Simulation summary

PBE+D3(BJ) gives the (11-20) face of GaAlAsSb [P3m1, #156] (d_slab = 4.2 Å) an electron affinity of 3.60 eV. As measured, In0.5Ga0.5N (alloy, wurtzite, P63mc) has a band gap of 1.75 eV (film, 295 K, optical absorption). r2SCAN+D4 predicts that neutral In on the Ga site (In_Ga) in ordered In0.5Ga0.5N [P3m1, #156] (supercell size: 36 atoms) has a computed largest spacing between adjacent energy levels near the Fermi level of 0.669 eV and a computed gap between the highest occupied and lowest unoccupied levels of 0.669 eV. HSEsol gives ZnCdV2O7 [C2, #5] a computed E_gap of 3.76 eV. GGA-PBEsol gives the (100) face of VSnO4 [Cmmm, #65] (d_slab = 6.5 Å) a highest spin magnetic moment among all atomic sites of 0.731 Bohr magnetons. PBE+D3(BJ) gives ordered WS1.75Te0.25 [Cm, #8] a harmonic average of the effective mass of holes over crystal directions of 0.755 mₑ. r2SCAN+rVV10 gives NbW2S6 [Cm, #8] a density of states N(E) averaged over approximately EF ± 0.2 eV of 0.313 states/eV per atom. PET-OMat-S (machine-learned potential) predicts that ordered Ge1.5Si1.5N4 [R-3m, #166] has a mean atomic volume of 9.3 A^3/atom. LDA gives the (100) face of CuAl5 [Cmmm, #65] (d_slab = 7.9 Å) (remark: doubtful: it includes the strain energy of another functional's geometry) a surface energy σ of 1.28 J/m2. PBE0@PBE predicts that the (100) face of lithium cyanamide (Li2CN2) [I4/mmm, #139] (d_slab = 7.4 Å) has a computed E_gap of 5.29 eV. PBE+D3 predicts that La2AlGaO6 [R-3, #148] (remark: doubtful: it includes the strain energy of another functional's geometry) has a mixing energy relative to LaGaO3 and LaAlO3 in the R-3c structure of 4.852 meV atom⁻¹. optB86b-vdW gives a (0001) film of Mg3Cd (about 10 Å thick, with Pd for the outermost Cd) (remark: doubtful) a density of states N(E) averaged over approximately EF ± 0.2 eV of 0.488 states/eV per atom. GGA-PBEsol gives the (010) face of ordered Zr0.5Ti0.5N [C2/m, #12] (d_slab = 14.0 Å) a mean nearest-neighbour (NN) spacing of 2.095 angstrom, a film thickness (nucleus to nucleus) of 12.34 angstrom and a shortest interatomic distance of 1.969 angstrom. GGA-PBEsol predicts that the (010) face of Fe3Ni2 [Fmmm, #69] (d_slab = 7.5 Å) has a magnetic moment of 1.82 Bohr magnetons per atom. Experimentally, AuCu (P4/mmm) has a = 2.8, c = 3.67 Å (diffraction). Experimentally, AuCu (tetra-auricupride, P4/mmm) has a density of 15.03 g/cm³. GGA-PBE gives L10 AuCu [P4/mmm] a unit-cell edge length a of 2.832 angstrom, a unit-cell parameter c of 3.740 angstrom, a ρ_calc of 14.42 g/cm³, a mean nearest-neighbour (NN) spacing of 2.740 angstrom and a shortest interatomic distance of 2.740 angstrom. PBE+D3(BJ) gives a sheet of PtS2 [P-3m1] (3 layers) a lowest zone-center optical phonon frequency (negative if imaginary) of 23.22 cm^-1. GGA-PBE gives the (0001) face of FeCo2 [P-3m1, #164] (d_slab = 6.2 Å) a mean nearest-neighbour (NN) spacing of 2.487 angstrom, a film thickness (nucleus to nucleus) of 4.040 angstrom and a shortest interatomic distance of 2.487 angstrom.